{"compound": "Li2Ni3Al2 (001)", "space_group": "I4/mmm", "system": "no spin", "method": "r2SCAN", "workfunction [eV]": 2.6}
{"compound": "Sc3Ru5Si", "space_group": "R-3m", "method": "r2SCAN", "formation energy [eV per atom]": -0.5}
{"compound": "KSn2Ge3", "space_group": "R-3m", "method": "r2SCAN", "mass per unit volume [g cm⁻³]": 4.43, "cohesive energy (E_coh) [eV per atom]": 3.20, "density of states at the Fermi energy [per eV per atom]": 0.318}
{"compound": "LaAgSe", "space_group": "Pnma", "method": "r2SCAN", "mass per unit volume [g cm⁻³]": 6.69, "energy above the lowest-energy combination of other phases [meV atom⁻¹]": 254, "cohesive energy (E_coh) [eV per atom]": 4.36, "density of states at the Fermi energy [per eV per atom]": 0.03}
{"compound": "Ti17Ta3PtAu11C16 (0001)", "space_group": "P-3m1", "system": "slab: large", "method": "BEEF-vdW, on RPBE's structures", "BEEF-vdW hydrogen adsorption energy E_ads [eV]": -0.21, "OH adsorption energy (BEEF-vdW) [eV]": 0.64, "BEEF-vdW adsorption energy difference E_ads(H) − E_ads(OH) [eV]": -0.85}
{"compound": "InGaAs2", "space_group": "Pmc21", "method": "r2SCAN with spin-orbit coupling", "Δ_SO (r2SCAN+SOC) [eV]": 0.337, "r²SCAN spin-splitting energy ΔE at the VBM [meV]": 0.000, "VBM k-linear spin-splitting strength (r2SCAN+SOC) [eV Å]": 0.35, "Rashba contribution to the spin texture at the valence band edge (r2SCAN) [%]": 89, "r²SCAN VB-edge uniaxial spin fraction [%]": 82}
{"compound": "Tl8Ru8O27", "space_group": "P-4m2", "method": "r2SCAN", "O2 release energy [eV per molecule]": 1.89, "weight fraction released as O2 in the first step [%]": 0.2}
{"compound": "HgBe3Te4", "space_group": "I-42m", "method": "r2SCAN+rVV10", "shear modulus μ [GPa]": 31, "modulus of elasticity in tension [GPa]": 80}
{"compound": "B2 PdIn", "method": "r2SCAN", "mass per unit volume [g cm⁻³]": 10.53, "energy above the lowest-energy combination of other phases [meV atom⁻¹]": 6, "cohesive energy (E_coh) [eV per atom]": 3.82, "density of states at the Fermi energy [per eV per atom]": 0.31}
{"compound": "Ca3Ga", "space_group": "Cmcm", "method": "r2SCAN", "formation energy [eV per atom]": -0.3}
{"compound": "Cd14O(BO3)8", "space_group": "P1", "method": "r2SCAN", "cell volume per atom [A^3/atom]": 12}
{"compound": "SrCuScS3", "space_group": "Cmcm", "method": "r2SCAN", "net magnetization [μB per atom]": 0.0}
{"compound": "CsRbSn2I4Br2", "space_group": "P21", "method": "r2SCAN+rVV10", "formation energy [eV per atom]": -1.1}
{"compound": "InAs2O6", "space_group": "P63", "system": "neutral O vacancy, O-rich", "method": "HSE06", "formation energy E_f [eV]": 2.3}
{"compound": "K2MgBr4", "space_group": "I4/mmm", "method": "r2SCAN+rVV10", "net magnetization [μB per atom]": 0.0}
{"compound": "SiPCl", "space_group": "R3m", "system": "(11-20) surface", "method": "r2SCAN+rVV10", "surface energy per unit area [J/m^2]": 0.8}
{"compound": "CaSnTeO6", "space_group": "P312", "system": "pH: 7", "method": "a Pourbaix diagram (r2SCAN+rVV10, with tabulated energies of ions and oxides)", "ΔG_pbx (pH 7, 1.23 V) [eV per atom]": 0.01, "fraction of atoms, not counting oxygen and hydrogen, that pass into solution or the gas phase at pH 7 and a potential of 1.23 V [%]": 67, "volume of O-bearing solid corrosion products normalized to the volume of material consumed (pH 7, 1.23 V)": 0.3}
{"compound": "Y6Ta5C11", "space_group": "R-3m", "method": "r2SCAN", "mass per unit volume [g cm⁻³]": 8.84, "energy above the lowest-energy combination of other phases [meV atom⁻¹]": 48, "cohesive energy (E_coh) [eV per atom]": 7.31, "density of states at the Fermi energy [per eV per atom]": 0.18}
{"compound": "Bi2Pt2AuTe4", "space_group": "Pbca", "method": "r2SCAN+D4", "compression modulus [GPa]": 85}
{"compound": "Li4WO5", "space_group": "P-1", "method": "r2SCAN, at 300 K with vibrations", "r2SCAN volume at 300 K including vibrational effects [A^3/atom]": 9.13}
{"compound": "Ca7Mn8Si17O48", "space_group": "P1", "system": "neutral Si vacancy (V_Si)", "method": "r2SCAN+U", "total magnetic moment difference (cell with one vacancy minus perfect cell) [Bohr magnetons]": 0.29}
{"compound": "KSr7Cu4(AsO4)7(SO4)", "space_group": "Pm", "method": "r2SCAN+U", "cell volume per atom [A^3/atom]": 15}
{"compound": "Na4GaVN4", "space_group": "I222", "method": "r2SCAN", "calculated energy band gap [eV]": 2.0}
{"compound": "Cu3Fe4V6O24", "space_group": "P-1", "method": "r2SCAN+U", "maximum magnetic moment on an individual atom [Bohr magnetons]": 3.92, "J_s [T]": 0.00, "energetic preference for ferromagnetism over the lowest-lying alternative ordering [meV per magnetic atom]": -11}
{"compound": "Mg7Be8InS16", "space_group": "P-4", "method": "r2SCANh", "cell volume per atom [A^3/atom]": 18}
{"compound": "CeRhAuSi", "space_group": "Cmcm", "system": "anion: Si", "method": "r2SCAN", "reaction energy for hydrolysis to SiH4 [eV per H₂O]": -1.61}
{"compound": "ThCr2Si2-type SmNi2As2 (103)", "system": "no spin", "method": "r2SCAN", "workfunction [eV]": 4.0}
{"compound": "Li2MgSiTe3Se", "space_group": "Pc", "system": "start: r²SCAN", "method": "G0W0 from r2SCAN", "min. E_g^dir (G0W0, r2SCAN start) [eV]": 3.52, "ΔE_g (direct minus fundamental, G0W0 from r²SCAN) [eV]": 0.04}
{"compound": "PdIr2O6", "space_group": "P42/mnm", "method": "r2SCAN", "remark": "the magnetic order is undecided", "net magnetization [μB per atom]": 0.1}
{"compound": "Ca3WO6", "space_group": "R3", "method": "HSE06", "calculated E_g (direct) [eV]": 5.16, "mass per unit volume [g cm⁻³]": 4.98, "energy above the lowest-energy combination of other phases [meV atom⁻¹]": 37}
{"compound": "CsNaZr6Co2P4S4", "space_group": "R-3m", "method": "r2SCAN", "formation energy [eV per atom]": -1.4}
{"compound": "K2HgSiO4", "space_group": "I-4", "method": "HSE06", "calculated energy band gap [eV]": 3.3}